Simulation summary

| compound | symmetry | case | theory | calculated minimum vertical band gap [eV] | observed |
|---|---|---|---|---|---|
| Bi2S3 | R-3m | - | PBE+D3(BJ) | 0.527 | Bi2S3 (Pnma): smallest direct gap = 1.7 eV (electrodeposited film) |
| In4NP2As(11-20) surface | R3m | 10.1 Å film | RPBE | 0.620 | - |
| BiSbTe3 | R3m | sheet, 1 layer | PBE0@PBE | 1.937 | - |
| WMoO6 | Pmn21 | sheet, 2 layers | LDA | 2.002 | - |
| WCu2S2Se2 | P2 | - | PBE+D3(BJ) | 1.409 | - |
| GaScO3 | Pnma | - | HSEsol | 6.075 | - |
| ThTe3 | P2_1/m | - | r2SCAN+D3(BJ) | 0.829 | - |
| ZnHgCdS3(11-20) surface | P3m1 | 4.0 Å film | HSE06@PBE | 2.913 | - |
| α-PbO | P4/nmm | sheet, 4 layers | PBE | 2.061 | bulk PbO (P4/nmm): smallest direct gap = 2.84 eV (300 K, optical absorption) |
| Ga2InPAs2(100) surface | Imm2 | 8.1 Å film | HSE06@PBE | 1.933 | - |
| t-HfO2(100) surface | - | 8.8 Å film | HSE06@PBE | 4.953 | bulk HfO2 (monoclinic, P21/c): smallest direct gap = 5.61 eV (powder, 300 K, diffuse reflectance) |
| HfTiO4 | - | (100) film, about 8 Å thick, with S for the outermost O | r²SCAN | 3.292 | - |
| α-Sn(110) surface | - | 9.2 Å film, hydrogen-capped | PBE | 0.607 | bulk Sn (Fd-3m): band gap = 0 eV (at an unstated temperature) |
| CdZnSeTe | R3m | (11-20) surface, 4.4 Å film | HSE06@PBE | 2.838 | - |
| Bi2O2Se | I4/mmm | - | LDA | 1.411 | - |
| CuLiBr2(100) surface | Pmn2_1 | 4.0 Å film | HSEsol | 4.134 | - |
| CuScTe2(11-20) surface | P3m1 | 8.5 Å film | HSE03 | 1.706 | - |
| orthorhombic CaCl2(010) surface | Pnnm | 16.2 Å film | HSE06@PBE | 6.911 | bulk CaCl2 (Pnnm): band gap = 10.5 eV (single crystal, XPS and quantum yield) |
| beta-Y2Si2O7(110) surface | C2/m | 10.7 Å film | HSE06@PBE | 5.943 | - |
| GeP | C2/m | sheet, 2 layers | PBE0@PBE | 2.062 | bulk GeP (C2/m): band gap = 0.9 eV |
| tetragonal ZrOS(101) surface | - | 9.3 Å film | PBE | 1.403 | - |
| ZnTe | - | (10-10) film, about 11 Å thick | HSE06@PBE | 2.371 | - |
| R8 Si | R-3 | (11-20) surface, 11.7 Å film, hydrogen-capped | HSE06 | 1.155 | bulk Si (phase not stated): smallest direct gap = 3.4 eV (4.2 K, at the Γ point) |
| ordered In0.5Al0.5N(11-20) surface | R3m | 6.6 Å film | PBEsol | 1.214 | In0.5Al0.5N (alloy, wurtzite, P63mc): optical gap = 2.56 eV (film, sputtered on sapphire, degenerate n-type 10^20-10^21 cm-3, Burstein-Moss shifted) |
| PbGeAs2 | Cm | sheet, 2 layers | PBE+D3(BJ) | 0.386 | - |
| rock-salt BaO | Fm-3m | - | HSE06@PBE | 3.490 | smallest direct gap = 3.98 eV (NaCl type, single crystal, 2 K, direct gap at X point) |
| Sb2SeTe2 | R3m | sheet, 3 layers | HSE06 | 0.246 | bulk Sb2SeTe2 (alloy, R-3m): band gap = 0.42 eV (98 K, FTIR) |
| orthorhombic BaCl2 | Pnma | - | PBE0@PBE | 7.100 | - |
| ordered Ba0.5Sr0.5O(110) surface | P4/mmm | 5.4 Å film | PBE0@PBE | 3.647 | - |
| ordered Zn0.75Cd0.25Cl2 | R-3m | sheet, 2 layers | HSE06@PBE | 5.589 | - |
| Ge2N2O | - | (110) film, about 9 Å thick, with Sb for the outermost N | PBE+D3(BJ) | 0.986 | - |
| InBiSe3 | R3m | - | HSE06@PBE | 0.973 | - |